DFT results

[HSE06] ScPd2Sn, thin film exposing the (10-10) face, about 12 Å thick (on the ordered crystal's own axes), with Ag for the outermost Pd: computed band-gap energy = 0.00 eV
[r²SCAN] potassium trifluorostannate(II) (P21/m), point defect Sr_{K}, 1 in 6: energy of substitution = -0.99 eV
[rev-vdW-DF2] MgPdGa (P-6m2), neutral Ga-on-Pd antisite, 36-atom cell, from the pure elements (remark: doubtful: it includes the strain energy of another functional's geometry): formation enthalpy = 1.35 eV
[HSE06] InGa3P3As (Amm2), neutral point defect P_{In}, 32-atom cell: computed largest gap near E_F = 0.457 eV, computed energy gap between occupied and unoccupied states = 0.379 eV
[HSE06] AlOCl, sheet: IP = 9.12 eV
[HSE06] strontium hexafluorogermanate (Fm-3m), (110) surface, 14.9 Å film: computed minimum direct band gap = 6.987 eV
[BEEF-vdW] Ga5AlN3P3 (Cm), neutral point defect V_{Ga} (next to 1 N), 36-atom cell: computed largest gap near E_F = 0.211 eV, computed energy gap between occupied and unoccupied states = 0.000 eV
[HSE06] K5HBr4 (I4/mmm): computed band-gap energy = 4.17 eV
[GGA-PBEsol] Co7Ni2Cu (P3m1), point defect Mn_{Co} (site 5 of 7), 3.57% Mn: cell length a = 2.459 Å, lattice constant c = 20.06 Å, average of the 12 shortest interatomic distances from the doping site = 2.461 Å, atomic volume change ΔΩ/Ω_0 = 0.174 %
[HSE06] V2MoFe (Fm-3m), (110) surface, 4.1 Å film: electronic DOS in a window of about ±0.2 eV centered on the Fermi energy = 0.816 states/eV per atom
[LDA] CrMn2Al (P4/mmm) (remark: doubtful): net spin moment = 0.22 μ_B/atom
[HISS] Ba2SrS3, thin film exposing the (100) face, about 11 Å thick ({110} on the underlying cubic axes), with Ca for the outermost Ba: E_vac − E_CBM = 2.21 eV
[r²SCAN] 2H-copper aluminum dioxide (P63/mmc), point defect Ru_{Al}, 25% Ru: cell length a = 2.860 Å, lattice constant c = 11.52 Å, average of the 6 shortest interatomic distances from the doping site = 2.053 Å, atomic volume change ΔΩ/Ω_0 = 3.100 %
[GGA-PBEsol] elemental ruthenium, point defect Lu_{Ru}, 1 in 36: cell length a = 2.703 Å, lattice constant c = 4.278 Å, average of the 12 shortest interatomic distances from the doping site = 2.747 Å, atomic volume change ΔΩ/Ω_0 = 1.626 %
[HSE06] HfAg3S4 (P-43m), neutral point defect V_{S}, 32-atom cell: electronic DOS in a window of about ±0.4 eV centered on the Fermi energy = 0.444 states/eV per atom
[MACE-MPA-0 (machine-learned potential)] Mn2PAs (Pmn21): B_0 = 115 GPa
[PBEsol+DMFT] MgRh2Zn3 (P21/m), (010) surface, 8.1 Å film: long-time d-shell moment in the paramagnet (maximum over sites) = 0.065 μB, maximum instantaneous local moment of a d shell = 1.021 μB, effective mass enhancement = 1.087
[r2SCAN+D3(BJ)] FrYO2 (P63/mmc), (11-20) surface, 5.3 Å film: E_vac − E_CBM = 1.04 eV
[GGA-PBEsol] cobalt distannide (I4/mcm), (100) surface, 6.3 Å film: γ_surf = 0.88 J/m²
[HSEsol+SOC] AuNiBi2 (P-3m1), (10-10) surface, 3.8 Å film: computed band-gap energy = 0.00 eV
[GGA-PBEsol] SnGe5Se3Te3 (Cm): formation enthalpy = -0.19 eV/atom
[TM] NaLiScSbS4 (P2/m): formation enthalpy = -1.32 eV/atom
[r2SCAN+rVV10] corundum-type diindium trioxide (R-3c), point defect Ca_{In}, 1 in 16: total magnetization of the cell = 0.997 μB, highest spin moment of any atom = 0.085 μB
[GGA-PBEsol] HgTlInPbBr4 (Cm): formation enthalpy = -0.77 eV/atom
[DD-RSH-CAM] α-SrGeP2O8: computed largest gap near E_F = 9.236 eV, computed energy gap between occupied and unoccupied states = 9.236 eV
[PBEsol+D3(BJ)] NaSrBi (P-62m), (10-10) surface, 21.6 Å film: E_vac − E_CBM = 2.78 eV
[HISS] α-BaCu2Se2, (010) surface, 8.3 Å film: computed minimum direct band gap = 2.170 eV; vs measured: BaCu2Se2 (Pnma): optical gap 1.8 eV (roughly, at room temperature, by optical transmission and diffuse reflectance, on a polycrystal)
[r²SCAN] MgYbGa4 (P-6m2), (11-20) surface, 8.7 Å film: γ_surf = 1.05 J/m²
[SG4] Ta10Nb3 (P-1), (010) surface, 5.4 Å film: vacuum work function = 3.79 eV
[r2SCAN+D3(BJ)] hexagonal zinc thioindate (P-3m1), point defect Hg_{In} (6-fold site), 1 in 12 (remark: doubtful: the moment doesn't fit the electron count, so bands are partly filled on this k-mesh): total magnetization of the cell = 0.582 μB, highest spin moment of any atom = 0.085 μB
[GGA-PBEsol] KAgF5, thin film exposing the (100) face, about 13 Å thick (on the ordered crystal's own axes), with Br for the outermost F: average nearest-neighbor distance = 2.104 Å, geometric thickness (center to center of the outermost atoms) = 13.56 Å, d_NN between a substituted site and the rest of the film = 2.400 Å
[r²SCAN] Ni3Fe (R-3m): net spin moment = 1.25 μ_B/atom; vs measured: Fe0.25Ni0.75 (Pm-3m): saturation moment per atom 1.22 μB (single crystal, 300 K, atomically ordered, volume magnetization)